Calculated properties

* Ti5Ge3 (P63/mcm, no. 193), -3% biaxial strain parallel to (11-20): MACE-MPA-0 (machine-learned potential) mean atomic volume 15.6 A^3/atom; vs observed: unstrained Ti5Ge3 (P63/mcm): volume = 16.06 Å³/atom (diffraction)
* La2CdS4 (I-42d, no. 122): DFT-PBE mean atomic volume 23.9 A^3/atom
* Zn2NiO3 (P-3m1, no. 164), -3% biaxial strain parallel to (0001): DFT-PBE mean atomic volume 9.6 A^3/atom
* W2MoSi6 (C222, no. 21), +0.8% biaxial strain parallel to (100): PET-MAD-S 1.6 (machine-learned potential) mean atomic volume 13.4 A^3/atom
* CsAuBr2Cl (Cm, no. 8): DFT-PBEsol mean atomic volume 31.8 A^3/atom
* orthorhombic NiGe (Pnma, no. 62): DFT-PBE mean atomic volume 13.7 A^3/atom; vs observed: volume = 13.40 Å³/atom (diffraction)
* ZrMoN2 (P-3m1): DFT-PBEsol mean atomic volume 10.8 A^3/atom
* orthorhombic BaI2 (Pnma), +1.5% biaxial strain in the (001) plane: DFT-PBE mean atomic volume 45.1 A^3/atom; vs observed: unstrained BaI2 (Pnma): volume = 42.18 Å³/atom (diffraction)
* NiAs-type NbS, +3% biaxial strain parallel to (0001): CHGNet 0.3.0 (machine-learned potential) mean atomic volume 16.0 A^3/atom; vs observed: unstrained NbS (P63/mmc): volume = 15.42 Å³/atom (diffraction)
* ZrTi3Si2Ge2 (Pm, no. 6), -0.5% biaxial strain parallel to (001): DFT-PBEsol mean atomic volume 15.7 A^3/atom
* hcp Ag (P63/mmc, no. 194), -1% [0001] uniaxial strain: SCC-DFTB (tight binding) mean atomic volume 19.2 A^3/atom; vs observed: unstrained Ag (P63/mmc): volume = 17.81 Å³/atom (diffraction)
* ordered W0.5Mo0.5Te2 (P-6m2, no. 187): PET-OMat-S+D3(BJ) (machine-learned potential) mean atomic volume 24.3 A^3/atom
* β-Ge3N4 (P63/m, no. 176), +3.6% [1-100] uniaxial strain: DFT-PBEsol mean atomic volume 12.5 A^3/atom
* Al5InWO12 (P1, no. 1): PET-OMat-S (machine-learned potential) mean atomic volume 10.0 A^3/atom
* TiFe (Pm-3m, no. 221): DFT-PBEsol mean atomic volume 12.4 A^3/atom; vs observed: volume = 13.18 Å³/atom (diffraction)
* RuIn3 (P42/mnm, no. 136), +1.5% [001] uniaxial strain: DFT-PBEsol mean atomic volume 22.2 A^3/atom
* BaHfO2F2 (R3m, no. 160), at a pressure of 1.5 GPa: PET-OMAD-S (machine-learned potential) mean atomic volume 14.1 A^3/atom
* ZrO2 (Pca21): SevenNet-l3i5 (machine-learned potential) mean atomic volume 11.8 A^3/atom; vs observed: volume = 11.28 Å³/atom (diffraction)
* K2AgNiF6 (Fm-3m): PBE+U mean atomic volume 15.2 A^3/atom
* Bi (P4/nmm): MACE-MPA-0 (machine-learned potential) mean atomic volume 34.8 A^3/atom; vs observed: Bi (R-3m): volume = 34.99 Å³/atom (4 K, diffraction)
* SnSi5 (P3m1, no. 156): PET-OMAD-S (machine-learned potential) mean atomic volume 22.2 A^3/atom
* cubic BaZrO3 (Pm-3m, no. 221), -1.6% [110] uniaxial strain: SevenNet-0 (machine-learned potential) mean atomic volume 15.3 A^3/atom; vs observed: unstrained BaZrO3 (Pm-3m): volume = 14.73 Å³/atom (diffraction)
* SiO2 (C2/c), +1.5% uniaxial strain along [001]: PET-MAD-S 1.6+D3(BJ) (machine-learned potential) mean atomic volume 13.9 A^3/atom; vs observed: unstrained SiO2 (C2/c): volume = 17.22 Å³/atom (diffraction)
* Sc4HfZrO10 (Amm2), -1% biaxial strain in the (001) plane: DFT-PBEsol mean atomic volume 13.2 A^3/atom